## Nb8Ag3Pd (C2/m)
DFT (PBEsol) results
volume: 16.9 Å³ per atom

## InPd₂Mg (Fm-3m, #225), on the lattice of TiPd2In
rVV10 results
remark: without LO-TO splitting
highest zone-center phonon frequency: 237 cm⁻¹

## NbK₃SeTe₃ (R3m, #160)
DFT (PBEsol) results
lowest optical phonon at the zone centre (negative if imaginary): 45.75 cm⁻¹

## CuPO₄ (I-4, #82)
DFT (r2SCAN) results
theoretical band gap: 0.42 eV

## GaSBr (Pmn2₁, #31)
MACE-MPA-0+D3(BJ) (machine-learned potential) results
volume: 26.5 Å³ per atom

## CaCuAsN (P4/nmm)
HSE03 results
density of states within about 0.2 eV of the Fermi level: 0.172 states/eV per atom

## Mo₆W₃Nb (Amm2, #38)
DFT (PBEsol) results
remark: doubtful: it relaxed to a cell whose proportions differ from the given one's by over 8%
longitudinal speed of sound in a polycrystal: 5.938 km/s
transverse speed of sound in a polycrystal: 3.168 km/s
elastic Debye temperature: 421.5 K

## ordered In₀.₂Ga₀.₈N (I-4m2, #119)
GW (G₀W₀@r2SCAN) results
theoretical smallest direct gap: 2.097 eV
measured: In0.2Ga0.8N (alloy, P63mc): band gap 2.58 eV (film, 51 nm, band-edge photoluminescence peak)

## Zn₃Ni₃Pt₃Zr₂Hf (Imm2, #44)
r2SCAN+rVV10 results
density of states within about 0.4 eV of the Fermi level: 0.595 states/eV per atom

## ordered Sr₁.₅Ca₀.₅Cu (P4/mmm, #123)
r2SCAN+D4 results
theoretical band gap: 0.00 eV

## Zn₂HgMgS₄ (I-42m, #121)
DFT (PBEsol) results
bulk modulus: 68 GPa

## AlGaMgS₃Te (P1, #1)
DFT (r2SCAN) results
theoretical band gap: 2.75 eV